First-principles data

[DFT (r2SCAN)] PbZn2O3 (Immm): volume = 13 Å³/atom
[DFT (r2SCAN)] BeHg3Se2Te2 (Pmm2): volume = 29 Å³/atom
[DFT-LDA] VCrGaC (P-3m1): volume = 11 Å³/atom
[DFT (PBEsol)] Ca3Hf2S7 (I4/mmm): volume = 23 Å³/atom
[r2SCAN+D3(BJ)] TaPt4Se8Te2 (P3m1): volume = 23 Å³/atom
[DFT (r2SCAN)] Co2Ni3Pt5Cu6 (P1), P1 order with 62% unlike pairs: volume = 13 Å³/atom
[PET-OMat-S+D3(BJ) (machine-learned potential)] In7GaSe4S4 (P3m1): volume = 27 Å³/atom
[DFT-LDA] KGaTe2 (I-42d): volume = 33 Å³/atom
[DFT (r2SCAN)] U3Si (I4/mcm): volume = 19 Å³/atom; vs experimental value: volume 19.77 Å³/atom (diffraction)
[SCAN+rVV10] Sc2NbB6 (P6/mmm): volume = 10 Å³/atom
[hybrid DFT (HSE06)] Sc2S3 (Fddd): volume = 21 Å³/atom
[DFT (PBEsol)] Rb2InGaAs2O (Cm), at 3 GPa: volume = 24 Å³/atom